Computed values

Formula & Space group & Case & measured & Functional & Remark & Result \\
\hline
NbZrSiGe & Pmmm & - & - & BLYP & - & DOS near EF (about ±0.2 eV) 0.498 states/eV per atom \\
AlCu2Ag & Imm2 & -1.6% axial strain in the [001] direction & - & EAM (force field) & - & atomic volume 14.7 A^3/atom \\
wurtzite ZnTe & P63mc & - & volume = 27.59 Å³/atom (diffraction) & PET-OMAD-S (machine-learned potential) & - & atomic volume 28.0 A^3/atom \\
TaSe2 & - & two-dimensional crystal & - & AM05 & - & DOS near EF (about ±0.2 eV) 0.810 states/eV per atom \\
MoWO6 & Pmm2 & -1.2% (001) biaxial strain & - & AM05 & doubtful: the gap is so narrow that the bands may be crossed or inverted & theoretical direct gap Eg,dir 0.633 eV \\
MnPt & P4/mmm & pressure: 10 GPa, input structure: P4/mmm & MnPt (P4/mmm) at ambient pressure: volume = 13.79 Å³/atom (diffraction) & DFT-PBEsol & - & atomic volume 13.9 A^3/atom \\
MoWS2Se2 & Cm & - & - & r2SCAN+rVV10 & - & me* 0.65 mₑ \\
BaNiOSe & Cmcm & - & - & DFT-PBE & - & atomic volume 20.5 A^3/atom \\
NbTaN2 & P321 & - & - & DFT-PBEsol & - & DOS near EF (about ±0.4 eV) 0.121 states/eV per atom \\
TiCa2SiO6 & P4/mmm & +1% axial strain in the [110] direction & - & DFT-PBEsol & - & mean lateral strain ε_lat -0.220 % \\
ZnMgNa2As2 & P-4m2 & -2% (001) biaxial strain & - & DFT-PBEsol & without LO-TO splitting & top zone-centre optical mode 315 cm⁻¹ \\
L11 CoPt & - & - & CoPt (CuAuI type, P4/mmm): ordered moment = 1.6 μB (for Co, atomically ordered) & DFT-PBE & not the ground state & DOS near EF (about ±0.4 eV) 1.495 states/eV per atom; largest atomic spin magnetic moment 1.915 Bohr magnetons \\
Mn2YGeC & Cmcm & spins antiparallel between neighbouring (100) planes & - & optB86b-vdW & - & DOS near EF (about ±0.4 eV) 0.822 states/eV per atom; largest atomic spin magnetic moment 1.344 Bohr magnetons \\
Nb5C6 & P63/mcm & - & - & SevenNet-l3i5 (machine-learned potential) & - & lowest zone-centre optic mode frequency (negative when imaginary) 118.8 cm⁻¹ \\
γ-TiH & P4_2/mmc & - & - & DFT-PBEsol & - & length of lattice vector a 2.916 Å; c 4.553 Å; calculated density 4.192 g/cm^3; average nearest-neighbor distance ⟨dNN⟩ 1.850 Å \\
SbAgSn2In2 & P-6m2 & - & - & SCAN & doubtful: it includes the strain energy of another functional's geometry & formation energy per atom 0.16 eV atom⁻¹ \\
HfN & P63/mmc & - & HfN (Fm-3m): formation enthalpy = -369.3 kJ/mol (298 K) & DFT-r2SCAN & - & formation energy per atom -1.97 eV atom⁻¹ \\
AlNbTiC & P6_3mc & - & - & DFT-PBE & - & DOS near EF (about ±0.2 eV) 0.350 states/eV per atom \\
Ta3NbO10 & Pm & +1.2% biaxial strain in the (001) plane & - & DFT-r2SCAN & - & me* 0.74 mₑ \\
RbPbI3 & Pnma & - & - & DFT-PBEsol & - & atomic volume 41.8 A^3/atom \\
TiWO5 & Pm & +1% biaxial strain in the (001) plane & - & DFT-r2SCAN & - & theoretical direct gap Eg,dir 1.823 eV \\
Nb2VScO8 & C222 & - & - & MS2 & - & DOS near EF (about ±0.4 eV) 0.196 states/eV per atom; spin polarisation in the vicinity of the Fermi level 85.26 %; largest atomic spin magnetic moment 1.734 Bohr magnetons \\
Ba3Ti2NbO9 & Cmmm & - & - & DFT-PBEsol & - & atomic volume 13.0 A^3/atom \\
HfNbCrN3 & P3m1 & +1% uniaxial strain along [0001] & - & DFT-PBE & - & theoretical band gap 0.00 eV \\